Computed values

WMn [#221] | r2SCAN meta-GGA | energy of formation: 0.27 eV per atom
AsS<sub>2</sub> [#4] | r2SCAN+rVV10 | energy of formation: -0.12 eV per atom
VMo<sub>2</sub>O<sub>6</sub> [#136] | r2SCANh | energy of formation: -2.27 eV per atom
ZrNb2C2 [R3m] | r2SCAN meta-GGA | energy of formation: -0.70 eV per atom
Mg4Cu [P4/nbm] | r2SCAN meta-GGA | energy of formation: 0.06 eV per atom
CaNi<sub>4</sub>O<sub>6</sub> [#63] | r2SCAN meta-GGA | energy of formation: -1.48 eV per atom
Sr<sub>2</sub>IrO<sub>5</sub> [#62] | r2SCAN+rVV10 | energy of formation: -2.12 eV per atom
La<sub>2</sub>Co<sub>3</sub> [#64] | r2SCAN meta-GGA | energy of formation: -0.02 eV per atom
Cu<sub>3</sub>Hf<sub>3</sub>S<sub>8</sub> [#166] | r2SCAN+rVV10 | energy of formation: -1.24 eV per atom
Tl6TeO12 [R-3] | r2SCAN meta-GGA | energy of formation: -0.89 eV per atom
VNi<sub>9</sub>Sn<sub>2</sub> [#123] | r2SCAN meta-GGA | energy of formation: -0.16 eV per atom
V<sub>4</sub>C<sub>3</sub> [#65] | r2SCAN meta-GGA | energy of formation: -0.58 eV per atom
triclinic Ag<sub>2</sub>Mo<sub>2</sub>O<sub>7</sub> | r2SCAN+U | energy of formation: -1.48 eV per atom
TlGaO<sub>3</sub> [#62], no spin | r2SCAN+U | energy of formation: -1.49 eV per atom
Ti<sub>2</sub>MoPb [#123] | r2SCAN meta-GGA | energy of formation: -0.15 eV per atom
ReAlGe [#129] | r2SCAN meta-GGA | energy of formation: -0.23 eV per atom
MnIr3 [P63/mmc] | r2SCAN meta-GGA | energy of formation: -0.20 eV per atom
ScNiSn [#62] | r2SCAN meta-GGA | energy of formation: -0.65 eV per atom
CeMnNi4 [F-43m] | r2SCAN meta-GGA | energy of formation: -0.31 eV per atom
V<sub>2</sub>Si<sub>2</sub>O<sub>7</sub> [#2] | r2SCAN+U | energy of formation: -2.81 eV per atom
NaCaVO<sub>4</sub> [#63] | r2SCAN meta-GGA | energy of formation: -2.84 eV per atom
NiAs-type TiSe [#194] | r2SCAN meta-GGA | energy of formation: -1.25 eV per atom [lab value: TiSe (phase not stated): formation enthalpy -222 kJ/mol (298.15 K, provisional value, uncertainty 42 kJ/mol, phase homogeneity range uncertain, calorimetry)]
CeSiO<sub>4</sub> [#141] | HSE06 hybrid DFT | energy of formation: -3.18 eV per atom [lab value: formation enthalpy -1972 kJ/mol (powder, 298 K, oxide melt solution calorimetry)]
cubic Mg<sub>2</sub>Ge | r2SCAN0 | energy of formation: -0.38 eV per atom [lab value: formation enthalpy -115 kJ/mol]